Experiment gives Ni0.5Pt0.5 (alloy, Fm-3m) an ordered moment of 0.28 μB (for Ni, magnetic diffuse neutron scattering). Within TPSS, L10 NiPt is found to have a N(E) within ~0.2 eV of E$_F$ of 1.302 states/eV per atom, an average electron speed at the Fermi level of 3.473 10⁵ m/s, a spin polarization near the Fermi level of -60.17 % and a maximum atom-resolved spin moment of 0.779 μB.
RbKRhF6 [F-43m] (+1.5% uniaxial strain along [001], other dimensions held) was studied in DFT (PBEsol), where its N(E) within ~0.2 eV of E$_F$ equals 0.804 states/eV per atom, its spin polarization near the Fermi level equals -99.41 % and its maximum atom-resolved spin moment equals 0.685 μB.
Within DFT (PBE), Zr$_2$S$_2$SeTe [P3m1] is found to have a N(E) within ~0.2 eV of E$_F$ of 0.245 states/eV per atom.
Within DFT (r2SCAN), Bi$_2$RuFeO$_6$ [R3] is found to have a N(E) within ~0.2 eV of E$_F$ of 0.595 states/eV per atom, a spin polarization near the Fermi level of 2.85 % and a maximum atom-resolved spin moment of 3.925 μB.
ZrTi$_2$PdSi$_4$ [Pm] (+1% equibiaxial strain in (010)) was studied in DFT (PBEsol), where its N(E) within ~0.2 eV of E$_F$ equals 0.655 states/eV per atom, its E$_{strain}$ equals 2.112 meV atom⁻¹ and its average in-plane stress (tensile positive) equals 2.104 GPa.
CaY [Pm-3m] (-1% uniaxial strain along [110]) was studied in DFT (PBEsol), where its N(E) within ~0.2 eV of E$_F$ equals 1.691 states/eV per atom and its average electron speed at the Fermi level equals 2.314 10⁵ m/s.
TaTi3Si4 [Pmmm] was studied in DFT (PBE), where its N(E) within ~0.2 eV of E$_F$ equals 0.609 states/eV per atom.
TaWS2Se2 [P-6m2] was studied in PBE+D3(BJ), where its N(E) within ~0.2 eV of E$_F$ equals 0.444 states/eV per atom, its polycrystalline shear modulus in the Voigt-Reuss-Hill approximation equals 36.60 GPa, its Young's modulus (Voigt–Reuss–Hill average) equals 90.88 GPa, its elastic stiffness constant C$_{11}$ equals 193.5 GPa, its elastic stiffness constant C$_{12}$ equals 57.71 GPa and its elastic stiffness constant C$_{13}$ equals 9.75 GPa.
Within rSCAN, LaRhGe$_3$ [I4mm] (in the LaRhSi$_3$ lattice) is found to have a N(E) within ~0.2 eV of E$_F$ of 0.292 states/eV per atom.
Within DFT (LDA), PdAs2O6 [P-31m] is found to have a N(E) within ~0.2 eV of E$_F$ of 0.460 states/eV per atom.
Within DFT (PBE), RhIrAl2 [P4/mmm] (on the lattice of RhCoAl2) is found to have a N(E) within ~0.2 eV of E$_F$ of 0.241 states/eV per atom and an average electron speed at the Fermi level of 4.713 10⁵ m/s.
Within DFT (r2SCAN), AgAl$_3$ [R-3m] (in the NiAl$_3$ lattice) (remark: doubtful) is found to have a N(E) within ~0.2 eV of E$_F$ of 0.384 states/eV per atom.